Computed values

Pt$_{3}$Ag$_{2}$ (C2/m)
functional: vdW-DF3-opt2
volume: 15.9 Å³/atom

ordered W$_{0.25}$Mo$_{0.75}$S$_{0.25}$Se$_{1.75}$ (P3m1), under 1.5 GPa pressure
functional: rVV10
volume: 20.4 Å³/atom

Ac4SeS3Te2 (Cm)
functional: GGA-PBEsol
volume: 32.7 Å³/atom

Rh$_{2}$InSn$_{3}$ (Fmm2)
functional: BEEF-vdW
volume: 20.6 Å³/atom

ordered CsMg$_{0.5}$Zn$_{0.5}$As$_{0.75}$P$_{0.25}$ (Fmm2)
functional: PET-MAD-S 1.6 (machine-learned potential)
volume: 29.1 Å³/atom

KSrAs (F-43m)
functional: r²SCAN
volume: 36.2 Å³/atom

BaIr2Ni (R-3m)
functional: MS-B86bl
volume: 22.9 Å³/atom

Sr$_{2}$ZnO$_{2}$I$_{2}$ (C2/m)
functional: GGA-PBEsol
volume: 23.9 Å³/atom

γ′-gallium selenide
functional: HSE06+D3(BJ)
volume: 23.7 Å³/atom
experiment: GaSe (P63/mmc): volume = 24.13 Å³/atom (diffraction)

Co4Ga3Ge (P4/mmm), +1% uniaxial strain along [110]
functional: PET-OMat-S (machine-learned potential)
volume: 12.1 Å³/atom

Cs$_{2}$I$_{2}$S$_{5}$O (Cm)
functional: r²SCAN
volume: 31.7 Å³/atom

Ti$_{3}$TaZn$_{2}$ (P$\bar{3}$m1)
functional: PET-MAD-S 1.6 (machine-learned potential)
volume: 15.9 Å³/atom